First-principles data

r²SCAN gives HoMnO3 (holmium manganite) (#185) a cell length a of 6.086 angstrom and a length of lattice vector c of 11.415 angstrom. In experiments on it, a = 6.142, c = 11.42 Å (hexagonal). HSEsol gives Ba1 Cu2 Ge1 S4 (#152) a cell volume per atom of 21 A^3/atom. Measurements on Ba1 Cu2 Ge1 S4 (P31) find a volume of 21.65 Å³/atom (diffraction).